Computed values

r²SCAN predicts that Mo₃Si₅Ge [C2] has an arithmetic mean of the Voigt and Reuss shear moduli of 156.1 GPa, a Hill Young's modulus EH of 376.5 GPa, a Poisson's ratio (Voigt–Reuss–Hill average) of 0.206, a longitudinal wave speed cL in a polycrystal of 7.870 km/s, a speed of sound (shear waves, polycrystal) of 4.790 km/s and an elastic Debye temperature θD of 660.3 K.
GGA-PBEsol gives FeBaSb₂O₆ [R3] (remark: without LO-TO splitting) a highest phonon wavenumber at q = 0 (without LO–TO splitting) of 598 cm^-1.
r²SCAN predicts that L10 PtCo (-1.5% equibiaxial strain in (001)) has an electronic density of states near the Fermi level (within about 0.2 eV) of 0.703 states/eV per atom, a Fermi velocity averaged over the Fermi surface of 4.830 10⁵ m/s, a spin polarization around the Fermi energy of -55.49 %, a maximum local spin moment of 2.143 μ_B and a ⟨σ∥⟩ (tension positive) of -6.616 GPa. Measurements on PtCo (P4/mmm) find an ordered moment of 1.7 μB (for Co, on a powder).
PET-OMat-S (machine-learned potential) predicts that Co7Pt [Fm-3m] (+3% biaxial strain in the (001) plane, other dimensions held) has a ΔE vs. the undeformed cell of 25.43 meV atom⁻¹ and a ⟨σ∥⟩ (tension positive) of 11.16 GPa.